Formula, Symmetry, Case, Functional, Computed bandgap energy [eV], measured
PdTiSi2, "P21/m, monoclinic", -, PBE, 0.00, -
CoPdGe2, P21, -3% biaxial strain in the (001) plane, PBEsol, 0.00, -
ZrSi2N4, "Pm, monoclinic", -1.2% uniaxial strain parallel to [010], GFN1-xTB (tight binding), 1.34, -
4H-ZnS, P63mc, -, PBE, 2.05, band gap 3.85 eV (4H)
GaScO3, "R3c, rhombohedral", -, HSE06, 5.25, -
GeO2, C2, -, HSE06@PBE, 5.33, "GeO2 (rutile, P42/mnm): band gap 4.68 eV (10 K, optical absorption)"
Al2InP3, "Cm, monoclinic", -, r2SCAN, 2.13, -
ordered Hg0.5Zn0.5S0.5Se0.5, "Pmm2, orthorhombic", -, r2SCAN, 0.51, -
VTi2HfSi4, "Pmm2, orthorhombic", P = 4 GPa, r2SCAN, 0.00, -
CuSc2SiN4, "P-6m2, hexagonal", -, PBEsol, 0.00, -
ordered Ga0.5Al0.5Sb, "P3m1, trigonal", -, HSE06@PBE, 0.73, -
ordered Mg0.25Zn0.75O, "P3m1, trigonal", under biaxial strain of +1% in the (0001) plane, GW (G₀W₀@PBEsol), 2.53, "Mg0.25Zn0.75O (alloy, wurtzite, P63mc): band gap 3.8 eV (film, 300 K, optical absorption)"
ordered FeS0.25Te0.75, "I4mm, tetragonal", P = 6 GPa, r2SCAN+rVV10, 0.00, -
FeSi-type RuGe, -, -, SCAN, 0.24, "band gap 0.15 eV (B20 cubic, ceramic, electrical resistivity)"
Ga5InN6, "Cm, monoclinic", under biaxial strain of -0.5% in the (001) plane, HSE06@PBE, 2.50, -
Y2OTe2, "P-6m2, hexagonal", -2% uniaxial strain parallel to [0001], HSE06, 1.33, -
B1 ZnO, -, "+3% shear, axes [110] and [001]", HSE06@PBE, 2.40, unstrained ZnO (P63mc): band gap 3.4 eV (0 K)
ordered InP0.25As0.75, "Cmm2, orthorhombic", -, HSEsol, 0.27, -
MgZn3S4, P3m1, -, LDA, 2.26, "Zn0.75Mg0.25S (alloy, P63mc): band gap 3.95 eV (film, 300 K, optical transmission)"
ordered W0.75Mo0.25Se2, "Pmm2, orthorhombic", under biaxial strain of +1.5% in the (010) plane, PBE, 0.80, -
RuTiSr2O6, "I4/m, tetragonal", under biaxial strain of +1.2% in the (001) plane, rev-vdW-DF2, 0.00, -
ordered W0.5Mo0.5S2, -, "atomically thin sheet, +2% in-plane uniaxial strain perpendicular to the shortest lattice vector", TPSS, 1.73, -
CuBr-IV, P4/nmm, -, PBE+D3(BJ), 0.91, "CuBr (zinc blende, F-43m): band gap 3.05 eV (298 K)"
Zn2Hg3Pb3Se8, "Cmm2, orthorhombic", -, HSE06, 0.90, -